{"formula": "MoVC₂", "sg": "P3̄m1", "xc": "DFT-LDA", "volume [Å³ per atom]": 9.5}
{"formula": "AuIn₃", "sg": "C2/m", "case": "under biaxial strain of -2.25% in the (001) plane", "xc": "GGA-PBEsol", "volume [Å³ per atom]": 23.0}
{"formula": "wurtzite gallium(III) arsenide", "xc": "PW91", "volume [Å³ per atom]": 23.9, "expt.": "GaAs (F-43m): volume = 22.59 Å³/atom (diffraction)"}
{"formula": "Co₂NiCu", "sg": "Pmm2", "case": "under biaxial strain of -1.2% in the (001) plane", "xc": "r²SCAN", "volume [Å³ per atom]": 10.7}
{"formula": "YSc₄In₂N₇", "sg": "Cm", "case": "+2.4% uniaxial deformation along [010]", "xc": "MACE-MPA-0+D3(BJ) (machine-learned potential)", "volume [Å³ per atom]": 12.2}
{"formula": "LiCaHgAl", "sg": "F4̄3m", "xc": "SevenNet-l3i5 (machine-learned potential)", "volume [Å³ per atom]": 21.2}
{"formula": "Ge₂SiC", "sg": "P3m1", "xc": "DFT-LDA", "volume [Å³ per atom]": 15.6}
{"formula": "ordered Ir₂Ge₀.₅Si₀.₅", "sg": "R3̄m", "xc": "r²SCAN", "volume [Å³ per atom]": 15.3}
{"formula": "SnNCl", "sg": "P3m1", "case": "-3% uniaxial deformation along [11̄00]", "xc": "PBE+D3", "volume [Å³ per atom]": 18.7}
{"formula": "paraguanajuatite (bismuth(III) selenide)", "xc": "SevenNet-l3i5+D3(BJ) (machine-learned potential)", "volume [Å³ per atom]": 28.3, "expt.": "volume = 28.38 Å³/atom (diffraction)"}
{"formula": "fcc gold", "xc": "DFT-LDA", "volume [Å³ per atom]": 16.8, "expt.": "volume = 16.88 Å³/atom (293 K, diffraction)"}
{"formula": "PbZrBr6", "sg": "P312", "xc": "vdW-DF-C09", "volume [Å³ per atom]": 32.9}
{"formula": "L21 LuAu₂In", "xc": "GGA-PBE", "volume [Å³ per atom]": 20.7, "expt.": "volume = 19.84 Å³/atom (diffraction)"}
{"formula": "KLaHfSnO₆", "sg": "P4mm", "xc": "GGA-PBEsol", "volume [Å³ per atom]": 13.5}
{"formula": "AuSn2", "sg": "Fm-3m", "xc": "GGA-PBEsol", "volume [Å³ per atom]": 24.8, "expt.": "AuSn2 (Pbca): volume = 23.72 Å³/atom (diffraction)"}
{"formula": "Ga₄BAs₅", "sg": "R3m", "xc": "GGA-PBE", "volume [Å³ per atom]": 21.8}